Cu2PaRa2Se5 [C2/m] was studied in r2SCAN+rVV10, where its centroid of the occupied Se 4p PDOS (E_VBM = 0) equals -3.91 eV.

Within r2SCAN meta-GGA, As2Bi3Sc6Te [C2/m] is found to have a resistivity–mean free path product along the worst axis of 38.9 ×10⁻¹⁶ Ω m².

Within GW (G0W0@r2SCAN), gamma-boron is found to have a calculated band gap of 2.22 eV. In the lab, it shows a band gap of 2.1 eV (γ (orthorhombic)).

C10H17Cl3CuN4O [P-1] was studied in r2SCAN+rVV10, where its copper electric field gradient (Vzz) equals -10.8 ×10²¹ V/m², its ηQ(Cu) equals 0.45, its modulus of the copper nuclear quadrupole coupling e²Qq/h equals 57.6 MHz, its highest pure quadrupole resonance frequency of copper equals 29.8 MHz, its oxygen electric field gradient (Vzz) equals -13.8 ×10²¹ V/m² and its ηQ(O) equals 0.79.

CeF8K2Sr [I-4m2] was studied in r2SCAN meta-GGA, where its average Bader volume of K equals 18.0 Å^3, its average Bader volume of Sr equals 16.9 Å^3, its average Bader volume of Ce equals 15.1 Å^3 and its average Bader volume of F equals 15.4 Å^3.

FO4SeY [C2/m] was studied in r2SCAN meta-GGA, where its electron effective mass me* along the b direction equals 0.64 m₀, its electron effective mass at 5° from [101] equals 1.4 m₀ and its conduction-band effective mass at 21° from the c axis equals 1.8 m₀.

Within r2SCAN+rVV10, AcBr6Cs2K [P2_1/c] is found to have an energy above hull (E_hull) of 45 meV atom⁻¹, an atomization energy per atom of 3.68 eV per atom, a crystal density of 4.00 g cm⁻³ and a SOC-corrected formation energy of -2.151 eV per atom.

C2Mn5 [C2/c] was studied in r2SCAN meta-GGA, where its carbon electric field gradient (Vzz) equals -0.82 ×10²¹ V/m² and its ηQ(C) equals 0.90.

Within r2SCAN shifted to the HSE06 gap, Cu2Zn3(AsO4)4 [P1] is found to have a zero-frequency electronic refractive index of 2.11, a high-frequency dielectric constant of 4.45, a 589 nm refractive index of 2.56, a Δn (long-wavelength limit) of 0.555, a birefringence (λ = 589 nm) of 1.255 and a direct absorption edge (α = 1 μm⁻¹) of 2.13 eV.

CoIr3 [P6_3/mmc] was studied in r2SCAN meta-GGA, where its 3d-projected electron count per Co site in the occupied bands equals 7.6, its band center ε_3d − EF of occupied Co states equals -2.92 eV, its 5d-projected electron count per Ir site in the occupied bands equals 7.9 and its band center ε_5d − EF of occupied Ir states equals -3.75 eV.

nitratine (NaNO3) [R-3c] was studied in r2SCAN meta-GGA, where its elastic tensor component C11 equals 69.7 GPa, its elastic tensor component C12 equals 24.1 GPa, its elastic tensor component C13 equals 20.9 GPa, its elastic tensor component C33 equals 36.6 GPa, its elastic tensor component C44 equals 16.7 GPa and its elastic tensor component C14 equals 11.2 GPa. Experimentally, it has a C11 of 56.8 GPa (by ultrasonic pulse echo, on a single crystal), a C12 of 18.9 GPa (nitratine, single crystal, 298 K), a C13 of 17.96 GPa (ultrasonic), a C33 of 37.4 GPa (soda niter, single crystal, 298 K) and a C44 of 12 GPa (by ultrasonic pulse echo, on a single crystal).

Rb2ThF6 [P-62m] was studied in r2SCAN meta-GGA, where its electron mass m* in the basal (ab) plane equals 3.7 m₀ and its electron effective mass along [001] equals 1.6 m₀.

Within r2SCAN meta-GGA, CoInPdSc [F-43m] is found to have a mean Bader charge on scandium atoms of 1.56 e, a mean Bader charge on cobalt atoms of -0.46 e, a mean Bader charge on palladium atoms of -1.19 e and a mean Bader charge on indium atoms of 0.08 e.

CaMn3P2 [C2/m] was studied in r2SCAN meta-GGA, where its formation energy equals -0.69 eV per atom.

Within r2SCAN+U, Mn2Sn(PO4)3 [R-3c] is found to have a 3d-projected electron count per Mn site in the occupied bands of 5.0, a band center ε_3d − EF of occupied Mn states of -3.19 eV, a 5s-projected electron count per Sn site in the occupied bands of 0.7, a band center ε_5s − EF of occupied Sn states of -9.54 eV, a 5p-projected electron count per Sn site in the occupied bands of 0.9 and a band center ε_5p − EF of occupied Sn states of -7.34 eV.

Within r2SCAN meta-GGA, Pb2TeO5 [C2/c] is found to have an elastic tensor component C44 of 27.8 GPa, an elastic tensor component C55 of 52.6 GPa, an elastic tensor component C66 of 29.3 GPa, an elastic tensor component C15 of -8.7 GPa, an elastic tensor component C25 of 14.5 GPa and an elastic tensor component C35 of -9.8 GPa.

HfMg2Zr2 [I4/mmm] was studied in r2SCAN meta-GGA, where its N(EF) equals 0.69 per eV per atom.

AgCsF6Pb [P312] was studied in r2SCAN meta-GGA, where its 6p-projected electron count per Pb site in the occupied bands equals 0.7, its centroid of the occupied Pb 6p PDOS (E_VBM = 0) equals -4.84 eV, its 2p-projected electron count per F site in the occupied bands equals 5.6 and its centroid of the occupied F 2p PDOS (E_VBM = 0) equals -3.54 eV.

Within r2SCAN meta-GGA, CaIn4LaY2 [R-3m] is found to have an interband ε2 at 3 eV of 9.8 and an interband ε2 at 5 eV of 5.3.

C11H10O4 [P-1] was studied in HSE06 hybrid DFT, where its calculated minimum direct band gap equals 3.35 eV and its bandgap calculated with spin–orbit coupling (SOC) equals 3.22 eV.

Within r2SCAN meta-GGA, CaRhZn [Imma] is found to have a calcium electric field gradient (Vzz) of -0.72 ×10²¹ V/m², a ηQ(Ca) of 0.21, a modulus of the calcium nuclear quadrupole coupling e²Qq/h of 0.708 MHz, a highest pure quadrupole resonance frequency of calcium of 0.151 MHz, a rhodium electric field gradient (Vzz) of -11.6 ×10²¹ V/m² and a ηQ(Rh) of 0.14.

VMo2 [Cmcm] was studied in r2SCAN meta-GGA, where its resistivity–mean free path product along the worst axis equals 10.6 ×10⁻¹⁶ Ω m².

Within r2SCAN meta-GGA, CoOSeSr [P6_3mc] is found to have a site-averaged Co spin moment (incl. induced contributions) of 3 Bohr magnetons.

Within r2SCAN meta-GGA, IrMg3Y [P2_1/m] is found to have a L* of 81, a CIE a* of 1, a CIELAB b* (+ yellow, − blue) of 3 and a C* (CIELAB color) of 4.

Within r2SCAN meta-GGA, strontium scandate [Cmcm] is found to have an elastic tensor component C11 of 319 GPa, an elastic tensor component C12 of 75.5 GPa, an elastic tensor component C13 of 73.9 GPa, an elastic tensor component C22 of 259 GPa, an elastic tensor component C23 of 127 GPa and an elastic tensor component C33 of 262 GPa.

Within r2SCAN meta-GGA, FeIr4Rh [Pmmm] is found to have a C_abs/V of a small sphere in water (400–700 nm) of 7.4 μm²/μm³ and a C_abs/V of a small sphere in water (700–1350 nm) of 2.0 μm²/μm³.

Within r2SCAN+rVV10, La2SbP [R-3m] is found to have a modulus of elasticity in shear of 39.1 GPa, a Young's modulus (Y) of 97.9 GPa, a Poisson's ratio (μ) of 0.25, a crystal density of 5.76 g cm⁻³, an inverse volume compressibility of 66.3 GPa and a Ranganathan–Ostoja-Starzewski anisotropy index of 1.0.

Bi2MoTi6 [P-62m] was studied in r2SCAN meta-GGA, where its Fermi-level density of states g(EF) in the presence of SOC equals 0.76 per eV per atom.

Within r2SCAN+U+rVV10, Br6K2MnSr [P2_1/c] is found to have a formation energy of -1.89 eV per atom.

Within r2SCAN+rVV10, Br5Cs2HgK [Cmc2_1] is found to have an energy above hull (E_hull) of 31 meV atom⁻¹, an atomization energy per atom of 2.71 eV per atom, a crystal density of 4.46 g cm⁻³ and a SOC-corrected formation energy of -1.524 eV per atom.

AgSbS [Pnma] was studied in r2SCAN+rVV10, where its B/G equals 4.95, its speed of sound (longitudinal) equals 3.40 km s⁻¹, its transverse sound velocity equals 1.36 km s⁻¹, its Debye velocity equals 1.54 km s⁻¹, its Debye characteristic temperature equals 153 K and its glass limit of κ_lat equals 0.38 W/(m·K).

Within r2SCAN+rVV10, C3H3BrN2 [P2_1/c] is found to have an energy above hull (E_hull) of 301 meV atom⁻¹, an atomization energy per atom of 4.59 eV per atom and a crystal density of 2.22 g cm⁻³.